Computed values

## silver aluminum telluride (AgAlTe₂) (P3̄m1), biaxially strained by +3% in the (0001) plane
PET-OMat-S (machine-learned potential) results
remark: without LO-TO splitting
top zone-centre optical mode: 255 1/cm

## GeCrTe₃, 2D sheet, biaxial in-plane strain ε = +0.8%
DFT-LDA results
VBM depth below vacuum: 5.16 eV

## Al₂SeS (P6̄m2), biaxially strained by +0.75% in the (0001) plane
r²SCAN+D3(BJ) results
calculated band gap: 1.56 eV

## CsBa₂PI₂ (P6̄m2)
DFT-LDA results
atomic volume: 40.7 Å³ per atom

## Al₈P₇As (Cm), biaxially strained by +1% in the (010) plane
HSE06@PBE results
calculated lowest direct band-gap energy E_dir: 1.190 eV

## TiNbMo₂ (Imm2), ε = +1.6% along [100], all other strain components zero
r²SCAN results
DOS near E_F (about ±0.2 eV): 0.848 states/eV per atom
Fermi-surface average of v_F: 4.170 10⁵ m/s
ΔE vs. the undeformed cell: 3.630 meV atom⁻¹
axial stress under uniaxial loading (tensile positive): 4.950 GPa

## L11 CuPt, cell parameters taken from NiPt
r²SCAN results
remark: doubtful
DOS near E_F (about ±0.2 eV): 0.365 states/eV per atom

## Co11Pd3 (P3m1), -1.2% biaxial strain in the (0001) plane
GGA-PBEsol results
unit cell dimension a: 2.526 Å
lattice parameter c: 28.67 Å
theoretical density: 10.14 g/cm3
mean nearest-neighbour distance: 2.434 Å
shortest center-to-vertex distance in the Co coordination polyhedron: 2.391 Å
first-shell Co bond distance (max.): 2.643 Å

## SrCaS₂ (R3̄m)
SCAN results
directionally averaged hole effective mass (harmonic mean): 0.549 m0

## Li₂TaNbO₆ (R3̄)
GGA-PBEsol results
remark: doubtful: it includes the strain energy of another functional's geometry
formation energy from the elements: -2.66 eV atom⁻¹

## Pb₃Zr₂O₇ (I4/mmm)
revPBE results
atomic volume: 15.8 Å³ per atom

## PbSn₂O₃ (P2₁/m)
GGA-PBEsol results
atomic volume: 18.2 Å³ per atom

## LuGdIn2 (Fm-3m)
GGA-PBE results
min. optical phonon freq. at Γ (imag. as negative): 93.46 1/cm

## FeB-type titanium monosilicide (Pnma), ε = +3% along [001], all other strain components zero
PET-OMat-S (machine-learned potential) results
remark: without LO-TO splitting
top zone-centre optical mode: 425 1/cm

## Hf2P (P-62m)
MACE-MPA-0 (machine-learned potential) results
atomic volume: 17.9 Å³ per atom

## tetragonal zirconia
SevenNet-0 (machine-learned potential) results
atomic volume: 11.8 Å³ per atom
experiment: volume = 11.16 Å³/atom (diffraction)

## wurtzite mercury telluride, under biaxial strain of +1.5% in the (112̄0) plane, other dimensions fixed
PET-MAD-S 1.6+D3(BJ) (machine-learned potential) results
ΔE vs. the undeformed cell: 4.657 meV atom⁻¹
average of the two in-plane principal stresses (tension taken as positive): 1.347 GPa

## YScAl₂N₄ (Cmmm), 8 GPa
GGA-PBE results
calculated band gap: 0.75 eV

## Y₆InAlN₈ (C2/m)
PET-OMAD-S (machine-learned potential) results
min. optical phonon freq. at Γ (imag. as negative): -67.27 1/cm

## beta-silicon nitride, initial structure: P63/m
SCAN results
calculated band gap: 4.95 eV
experiment: Si3N4 (amorphous): band gap = 5.0 eV (298 K)

## zirconium titanate (ZrTiO₄) (Cmmm)
PET-MAD-S 1.6+D3(BJ) (machine-learned potential) results
remark: without LO-TO splitting
top zone-centre optical mode: 801 1/cm
experiment: ZrTiO4 (alloy, Pbcn): highest zone-centre phonon = 799 cm⁻¹ (Raman spectroscopy)

## Y₂ScAlN₄ (R3m)
PET-MAD-S 1.6 (machine-learned potential) results
K_0: 175 GPa

## Ga₃AsP₂O₁₂ (C2), biaxially strained by -0.8% in the (001) plane
GGA-PBEsol results
calculated lowest direct band-gap energy E_dir: 3.822 eV

## NbWCN (Fdd2)
SevenNet-l3i5 (machine-learned potential) results
ΔE vs. Cm order: -12.12 meV atom⁻¹